Simulation summary

Formula, Symmetry, Case, Theory, Remark, Result, experiment
RbIBr2, #166, uniaxial [0001] strain of +2.4%, DFT-HSE06, -, lattice constant a 5.551 Å; c-axis lattice parameter 25.02 Å; density 2.778 g/cm³; mean distance to the closest neighbouring atom 2.912 Å; minimum distance from I to its nearest neighbors 2.708 Å; longest I bond length in the first coordination shell 2.708 Å, unstrained RbIBr2 (phase not stated): density 3.84 g/cm³
CF4 phase II, -, -, HSE06+D3, doubtful: two programs disagree under rVV10, lattice constant a 8.515 Å; b 4.311 Å; c-axis lattice parameter 8.393 Å, "a = 8.435, b = 4.32, c = 8.48 Å (diffraction, on the paper's own axes)"
RuCo3Si8, #65, -, DFT-r2SCAN, -, lattice constant a 7.573 Å; b 10.98 Å; c-axis lattice parameter 3.778 Å; density 5.312 g/cm³; mean distance to the closest neighbouring atom 2.306 Å; minimum distance from Ru to its nearest neighbors 2.412 Å, -
AgSnGe2Te4, P2/m, -, DFT-r2SCAN, -, lattice constant a 7.354 Å; b 4.237 Å; c-axis lattice parameter 7.388 Å; density 6.739 g/cm³; mean distance to the closest neighbouring atom 2.974 Å; lattice angle β of the conventional cell 109.2 degrees, -
In2Ga3AlAs6, #21, -, DFT-HSE06, -, lattice constant a 5.808 Å; b 17.43 Å; c-axis lattice parameter 5.831 Å; density 5.150 g/cm³; mean distance to the closest neighbouring atom 2.493 Å; minimum distance from Al to its nearest neighbors 2.466 Å, -
Pb4SSe2Te, #160, "R3m chemical order, 20% hetero-pairs", DFT-HSE06, -, lattice constant a 4.387 Å; c-axis lattice parameter 42.99 Å; density 7.971 g/cm³; mean distance to the closest neighbouring atom 3.073 Å, -
Al4Ni3Ag, P-4m2, +1.6% uniaxial strain along [001], DFT-r2SCAN, -, lattice constant a 3.677 Å; c-axis lattice parameter 7.875 Å; density 6.111 g/cm³; mean distance to the closest neighbouring atom 2.522 Å; minimum distance from Ni to its nearest neighbors 2.503 Å; longest Ni bond length in the first coordination shell 2.897 Å, -
LiAgPbN2, P-4m2, -, DFT-PBEsol, -, lattice constant a 3.836 Å; c-axis lattice parameter 5.021 Å; density 7.865 g/cm³; mean distance to the closest neighbouring atom 2.253 Å, -
Ti2NbTe4, #12, -, DFT-PBEsol, -, lattice constant a 14.27 Å; b 3.659 Å; c-axis lattice parameter 6.968 Å; density 7.217 g/cm³; mean distance to the closest neighbouring atom 2.738 Å; lattice angle β of the conventional cell 117.9 degrees, -
HgMg4Se2Te3, #160, -, DFT-r2SCAN, -, lattice constant a 4.445 Å; c-axis lattice parameter 54.44 Å; density 4.485 g/cm³; mean distance to the closest neighbouring atom 2.697 Å; minimum distance from Hg to its nearest neighbors 2.681 Å; longest Hg bond length in the first coordination shell 2.797 Å, -
RuNiCu, #44, at 7.5 GPa, DFT-r2SCAN, -, lattice constant a 2.508 Å; b 3.593 Å; c-axis lattice parameter 7.725 Å; density 10.65 g/cm³; mean distance to the closest neighbouring atom 2.508 Å; minimum distance from Ni to its nearest neighbors 2.508 Å, -
GaSCl, #38, biaxially strained by -0.75% in the (001) plane, HSE06+D3, -, lattice constant a 3.558 Å; b 7.061 Å; c-axis lattice parameter 6.614 Å; density 2.743 g/cm³; mean distance to the closest neighbouring atom 2.141 Å; minimum distance from Cl to its nearest neighbors 2.122 Å, -